According to r2SCAN, Cu2In3Sn (space group Fmm2) has a formation enthalpy of 0.01 eV atom⁻¹.
According to r2SCAN, with independent particles, Ni3As (space group I-4) has an imaginary refractive index k of the film at 193 nm of 1.77 and an optical constant n of the film at a wavelength of 193 nm of 1.91.
According to r2SCAN, K2Te (space group P42/mnm) has a volume of 55.1 Å3/atom. In experiments on K2Te (Fm-3m), the volume is 45.15 Å³/atom (diffraction).
At the HSE06 level, Ga2S3 (space group R-3m) shows an averaged effective mass of the heavier carrier type with the HSE06 hybrid functional of 0.77 m_0 and an e–h direction contrast at the HSE06 level of 12.0.
At the r2SCAN level, chalcopyrite BeSiN2 (space group I-42d) shows a static k value of 8.3.
At the HSE06 level, beta-BaZn2P2 shows a Raman scattering efficiency of the strongest peak above 50 cm⁻¹ (HSE06) of 2349.6 10⁻⁹ per cm and steradian, a HSE06 Raman efficiency summed over all non-longitudinal modes above 50 cm⁻¹ of 6060.0 10⁻⁹ per cm and steradian, an integrated intensity of the strongest Raman mode normalized to the total spectral area, calculated with HSE06 of 39 % and a highest Γ-point phonon frequency without LO–TO splitting (HSE06) of 303 1/cm.
According to PBEsol, TiPd3 (space group P63/mmc) has a magnetic moment of 0.00 μB per atom.
According to r2SCANh, Ba2SrCa2Ge2N6 (space group C2/c) has a computed Eg (direct) of 2.84 eV, a calculated density of 4.91 g/cm^3 and a ΔE vs. competing phases of -11 meV per atom.
At the r2SCAN, from the Fermi surface level, ScZrN2 (space group P4/mmm) shows a mean intraband plasma frequency of 6.53 eV.
At the r2SCAN+rVV10 level, Cs2CdSnTe4 (011) (space group Fddd) shows a γ_surf of 0.18 J m-2.
At the r2SCAN level, TmBiO3 (111) (space group C2/c) shows a γ_surf of 0.74 J m-2.
At the r2SCAN+rVV10 level, Cs3Rb5(SH)4I4 (space group R3m) shows a modulus of elasticity in shear of 5 GPa and a Young's modulus of elasticity of 13 GPa.
According to r2SCAN, AlB (space group R-3m) has a magnetic moment of 0.00 μB per atom.
At the r2SCAN+rVV10 level, K4Ba3Bi7O21 (space group P4/mmm) shows a reflectance contrast between polarisations at 555 nm of 0 points.
According to r2SCAN+rVV10, KAuH3 (space group Cmmm) has a B0 of 20 GPa.
At the r2SCAN level, CaAuSi3 (100) (space group I4mm) shows a γ_surf of 0.78 J m-2.
According to TASK, half-Heusler ZrPdGe has a TASK-calculated energy separation between the lowest direct gap and the fundamental gap of 0.96 eV.
At the r2SCAN level, Ba4NiP2 (space group I-42d) shows a calculated density of 4.83 g/cm^3, a ΔE vs. competing phases of 110 meV per atom and a cohesive energy (E_coh) of 3.58 eV atom⁻¹.
According to rev-vdW-DF2, Hf2SnB2 (space group R-3m) has a magnetic moment of 0.00 μB per atom.
According to strained cells' levels (r2SCAN, without spin-orbit coupling), Te8Se (space group C2) (temperature: 300, bands: hse06, carriers: holes, doping: 19) has a deformation potential constant for holes of 2.5 eV.
According to r2SCAN+rVV10, Bi2S5 (space group Ama2) has a calculated density of 5.08 g/cm^3, a ΔE vs. competing phases of 128 meV per atom and a cohesive energy (E_coh) of 3.12 eV atom⁻¹.
According to r2SCAN+rVV10, CdSnP2 chalcopyrite (temperature: 300) has a lattice contribution to the c-axis thermal conductivity at 300 K from Boltzmann transport theory at the r2SCAN level of 16.87 W/m-K and a κL enhancement of the isotopically pure crystal over natural abundance at 300 K in r2SCAN with van der Waals interactions of 4.6 %. In the lab, it shows a thermal conductivity of 14 W/(m K) (chalcopyrite, 300 K).
At the r2SCAN level, Ni3P (space group I-43d) (no spin) shows a calculated density of 7.63 g/cm^3, a cohesive energy (E_coh) of 4.64 eV atom⁻¹ and a density of states at the Fermi energy of 1.081 per eV per atom. Experimentally, Ni3P (I-4) has a density of 7.9 g/cm³ (pycnometry).
According to r2SCAN, ordered Ga0.5Al1.5S3 (space group P1) has a formation enthalpy of -1.13 eV atom⁻¹.
At the r2SCAN+rVV10 level, Sm2Hg2W3O12(SO4) (space group P1) shows a calculated density of 7.05 g/cm^3 and a ΔE vs. competing phases of 48 meV per atom.
According to HSEsol, ordered ZnI2.5Cl0.5 (space group C2) has a volume of 39.1 Å3/atom.
According to r2SCAN, Zr4Ni4GaGe2As (103) (space group I-42m) (no spin) has a γ_surf of 2.22 J m-2.
According to r2SCAN, Ir2Pt6BeSi3 (space group Cmmm) has a min. mode Gruneisen parameter at Γ (wavenumbers over 50 cm⁻¹) of 1.45, a Gruneisen parameter of the highest-frequency Gamma-point phonon of 2.17, a pressure coefficient dν/dP of the highest optical mode at Γ of 4.31 cm⁻¹ per GPa, a maximum phonon frequency ω_max at the Gamma point (no NAC) of 477 1/cm, a pressure slope dν/dP of the highest-wavenumber Raman band of 1.77 cm⁻¹ per GPa and a bulk modulus K under hydrostatic loading of 240 GPa.
At the r2SCAN, quasi-harmonic to first order level, VCrAlGe (space group F-43m) shows a mean linear thermal expansion coefficient at 300 K from r2SCAN of 14.7 ×10⁻⁶ K⁻¹, a mean linear CTE (300–1000 K, r2SCAN) of 15.5 ×10⁻⁶ K⁻¹, a r2SCAN Grüneisen parameter γ at 300 K of 1.73 and a constant-volume thermal pressure coefficient at 300 K from the r2SCAN functional of 4.53 MPa/K.
According to r2SCAN, LaCuO2 (space group Pnma) has a calculated density of 5.98 g/cm^3, a ΔE vs. competing phases of 12 meV per atom and a cohesive energy (E_coh) of 5.88 eV atom⁻¹.
According to perturbation theory (r2SCAN), Sn3As4 (space group P-43m) (temperature: 900, bands: hse06, carriers: holes, doping: 19) has a high-frequency dielectric constant used as input to AMSET of 14.9.
According to r2SCAN+U, Cu2Ta4O11 (space group C2/c) (no spin) has a modulus of elasticity in shear of 61.3 GPa and a Young's modulus of elasticity of 167 GPa.